Calculated properties

compound	symmetry	case	measured	theory	remark	calculated band gap [eV]
CdGaInO4	R3m	P = 7.5 GPa	-	GGA-PBE	-	0.91
PbS2Sn	Fd-3m	-	PbS2Sn (Pnma): optical gap 1.05 eV	GGA-PBEsol	-	0.00
1T-HfSe2	-	-	band gap 1.13 eV (CdI2 type, indirect, optical absorption)	PBEsol+SOC	-	0.00
GeRb2Se3	C2/m	-	-	LAK	-	1.97
Ge2Si	C2/m	P = 8 GPa	-	GGA-PBEsol	-	0.36
Mg2Zn2S3Se	Pm	-	-	GGA-PBE	-	1.96
HfO4Zr	P-4m2	+1.6% biaxial strain parallel to (001)	-	PW91	-	3.99
O9Pb3Sn2Ti	Pm	-	-	PW91	-	1.77
TaTe4Ti	P-3m1	-	-	LDA	-	0.00
wurtzite AsIn	-	-	AsIn (wurtzite, P63mc): band gap 0.44 eV (nanostructure, 300 K, polarized photocurrent spectroscopy)	PBEsol+D3(BJ)	-	0.00
cubic CaZrO3	Pm-3m	-	-	MS2	-	3.71
3R-MoS2	R3m	-	-	LDA	-	0.68
Ba2Se6SnTi	Pmm2	-	-	GGA-PBE	-	0.00
Cd6S3Se2Te	P31m	under uniaxial strain of -3% in the [1-100] direction	-	LDA	-	0.25
AlGaInO6Sc	R3	under uniaxial strain of +1% in the [0001] direction	-	GGA-PBE	-	3.14
LaO12Sb5	R-3m	-2.4% biaxial strain parallel to (0001)	-	HSEsol	-	4.50
GeMgP2	Pna21	-	GeMgP2 (sphalerite, F-43m): band gap 2.0 eV	HSE06@PBE	-	2.10
Mg2SiSe6S	-	sheet, +0.75% biaxial strain in its plane	-	HSE	doubtful: the cells may differ in a second way, such as a distortion that only some of them made, so their differences needn't come from the stated change	1.79
CdSe2Zn	P3m1	-	CdSe2Zn (alloy, F-43m): band gap 2.1 eV (experimental value quoted from Adachi's 2009 compilation)	B3PW91	-	1.94
vacancy-ordered double perovskite Cl6Cs2Te	Fm-3m	-1.5% [110] uniaxial strain, lateral dimensions fixed	unstrained Cl6Cs2Te (Fm-3m): optical gap 2.51 eV (powder, optical absorption edge)	HSE06@PBE	-	3.38
CoNi2Si6	Immm	+2% uniaxial strain along [010]	-	r²SCAN	-	0.00
LaO6RbSrTe	F-43m	+0.8% biaxial strain parallel to (111)	-	HSE06@PBE	doubtful: the cells may differ in a second way, such as a distortion that only some of them made, so their differences needn't come from the stated change	4.84
O4RhTa	I41md	-	-	GGA-PBEsol	-	0.96
Ga3SSeTe	-	2D form	-	GGA-PBEsol	-	1.69